{"compound": "WSeTe", "system": "two-dimensional (2D) nanosheet", "method": "DFT-HSE06", "remark": "doubtful", "conduction band minimum below the vacuum level [eV]": 3.12}
{"compound": "Sc2Ge2Se5", "space_group": "No. 164", "method": "rVV10", "bulk modulus B [GPa]": 42}
{"compound": "HgNiF4", "space_group": "No. 14", "method": "DFT-r2SCAN", "largest atomic spin magnetic moment [Bohr magnetons]": 1.750}
{"compound": "TiV2NbSi8", "space_group": "No. 25", "system": "-1% biaxial strain parallel to (001)", "method": "DFT-r2SCAN", "density of states N(E) averaged over approximately E_F ± 0.4 eV [states/eV per atom]": 0.446, "E_strained − E_unstrained [meV/atom]": 3.108, "⟨σ_∥⟩ (tension positive) [GPa]": -3.801}
{"compound": "Ga2AlN3", "space_group": "R3", "method": "DFT-r2SCAN", "remark": "doubtful: it includes the strain energy of another functional's geometry", "formation energy per atom [eV per atom]": -0.94}
{"compound": "InCuO", "space_group": "No. 67", "method": "DFT-PBEsol", "formation energy per atom [eV per atom]": -0.47}
{"compound": "GeBi2Se2Te2", "space_group": "Imm2", "method": "PET-OMAD-S (machine-learned potential)", "remark": "without LO-TO splitting", "highest phonon wavenumber at q = 0 (without LO–TO splitting) [cm-1]": 176}
{"compound": "KAlF4", "space_group": "No. 119", "method": "PET-MAD-S 1.6 (machine-learned potential)", "mean atomic volume [A^3/atom]": 15.3, "observed": "KAlF4 (P4/mbm): volume = 13.05 Å³/atom (diffraction)"}
{"compound": "CdS", "space_group": "P63mc", "system": "on the lattice of CdSe", "method": "PET-OMat-S (machine-learned potential)", "Voigt–Reuss–Hill shear modulus [GPa]": 17.98, "Young's modulus (Voigt–Reuss–Hill average) [GPa]": 44.04, "stiffness matrix element C11 [GPa]": 52.08, "stiffness matrix element C12 [GPa]": 16.81, "stiffness matrix element C13 [GPa]": 11.52, "stiffness matrix element C33 [GPa]": 56.28, "observed": "unstrained CdS (P63mc): Young's modulus = 42 GPa, C11 = 90.7 GPa, C13 = 51 GPa; unstrained CdS (hexagonal, P63mc): shear modulus = 15 GPa (293 K, polycrystal average from single-crystal data), C12 = 58.1 GPa (single crystal, constant electric field); unstrained CdS (wurtzite, P63mc): C33 = 91.8 GPa"}
{"compound": "In4N2PSb", "space_group": "No. 8", "method": "PET-OMat-S (machine-learned potential)", "formation energy per atom [eV per atom]": 0.19}
{"compound": "CdI2-type FeBr2", "method": "DFT (LDA)", "density of states N(E) averaged over approximately E_F ± 0.2 eV [states/eV per atom]": 1.261, "mean Fermi speed [10⁵ m/s]": 0.828, "spin polarization near the Fermi level [%]": -100, "largest atomic spin magnetic moment [Bohr magnetons]": 3.330, "observed": "ordered moment = 4.4 μB (CdI2 type, for Fe, extrapolated to 0 K)"}
{"compound": "AuBe", "space_group": "P213", "method": "PBEsol+SOC", "formation energy per atom [eV per atom]": -0.23}
{"compound": "hcp Ru", "space_group": "P63/mmc", "method": "DFT-r2SCAN", "remark": "without LO-TO splitting", "highest phonon wavenumber at q = 0 (without LO–TO splitting) [cm-1]": 260}
{"compound": "BaMn2SnO6", "space_group": "No. 123", "system": "at p = 6 GPa", "method": "DFT-PBEsol", "dilatation ΔV/V [%]": -3.156}
{"compound": "WTiMo2S8", "space_group": "No. 187", "method": "DFT (LDA)", "remark": "doubtful: it includes the strain energy of another functional's geometry", "formation energy per atom [eV per atom]": -1.12}
{"compound": "Ho14Mn3As12", "space_group": "R3", "method": "DFT-PBE", "mean atomic volume [A^3/atom]": 22.2}